Computed values

Mg2SSe (space group R-3m) (under biaxial strain of +0.5% in the (0001) plane) was studied in RS-DDH, where its computed Eg (direct) equals 3.891 eV.

As measured, BN (hexagonal (layered), P63/mmc) has a smallest direct gap of 6.42 eV (film, 300 K, photocurrent excitation spectroscopy). Within GGA-PBEsol, BN (space group F-43m) (+1% (111) biaxial strain, out-of-plane dimension fixed) is found to have a computed Eg (direct) of 8.589 eV.

Within HSE06 hybrid DFT, BaSr3S4 (space group P4/mmm) (at 2 GPa) is found to have a computed Eg (direct) of 3.207 eV.

Li5NBr2 (space group Immm) (+1.12% shear strain between [010] and [100]) was studied in B1WC, where its computed Eg (direct) equals 3.480 eV, its strain energy per atom equals 0.167 meV per atom and its shear stress τ equals 0.287 GPa.

Within DFT-LDA, AlGa2BAs4 (space group P3m1) (remark: doubtful: the gap is so narrow that the bands may be crossed or inverted) is found to have a computed Eg (direct) of 0.025 eV.

Within HSE06 hybrid DFT, HgZn7S6Te2 (space group P3m1) (+2% biaxial strain in the (0001) plane) is found to have a computed Eg (direct) of 1.046 eV.

Within DD-r2SCANH, AlNaI4 (space group I-4) is found to have a computed Eg (direct) of 6.371 eV.

Within r2SCAN0, RuCaO4 (space group I4_1/a) is found to have a computed Eg (direct) of 3.410 eV and a maximum local spin moment of 1.190 μB.

Within HSE06 hybrid DFT, InGa2Al3Sb6 (space group P3m1) is found to have a computed Eg (direct) of 0.767 eV and a mh* (harmonic average over directions) of 0.164 m_e.

Within HSE06 hybrid DFT, AlInAsSb (space group Pmm2) (+2.4% uniaxial deformation along [010]) is found to have a computed Eg (direct) of 0.622 eV.

BaAs2O4 (space group R-3m) was studied in HSE06+D3, where its computed Eg (direct) equals 3.897 eV.

Within vdW-DF3-opt2, AlIn2P3 (space group Imm2) is found to have a computed Eg (direct) of 1.124 eV.

Within HSE06 hybrid DFT, Pb2BaO3 (space group Imma) (at the lattice parameters of BaSn2O3) is found to have a computed Eg (direct) of 2.178 eV.

When MoO3 (orthorhombic alpha-MoO3, Pnma) is measured, the smallest direct gap is 3.2 eV (nanostructure, diffuse reflectance spectroscopy). MoO3-II (space group P21/m) was studied in r2SCAN+rVV10, where its computed Eg (direct) equals 3.203 eV.

Within evGW0@PBEsol, NiK4P2S8 (space group P-1) is found to have a computed Eg (direct) of 3.092 eV.

Zn4SSe3 (space group P-43m) (2 GPa) was studied in TASK, where its computed Eg (direct) equals 3.136 eV.

Cd4Mg2TeSSe4 (space group C2/m) was studied in HISS, where its computed Eg (direct) equals 0.755 eV.

YAcNa2S4 (space group P2/m) (1.5 GPa) was studied in M06-SX, where its computed Eg (direct) equals 3.661 eV.

Within vdW-DF-cx, Y2Se3 (space group C2/m) is found to have a computed Eg (direct) of 1.659 eV.

Within M06-2X, Ag3ScAs2O8 (space group C2/m) (4 GPa) is found to have a computed Eg (direct) of 6.341 eV.

PbGe2SeTe2 (space group P3m1) was studied in r2SCAN50 (remark: doubtful: the k-mesh, or the interpolation on it, may be too coarse), where its computed Eg (direct) equals 2.244 eV.

N4S5 (space group P2_1) was studied in r2SCAN+D3(BJ), where its computed Eg (direct) equals 0.961 eV.

Al5In2P3As4 (space group R3m) (-4.5% uniaxial deformation along [0001]) was studied in HSE06 hybrid DFT, where its computed Eg (direct) equals 2.050 eV.

marcasite-type RuAs2 was studied in PBE0, where its computed Eg (direct) equals 2.169 eV.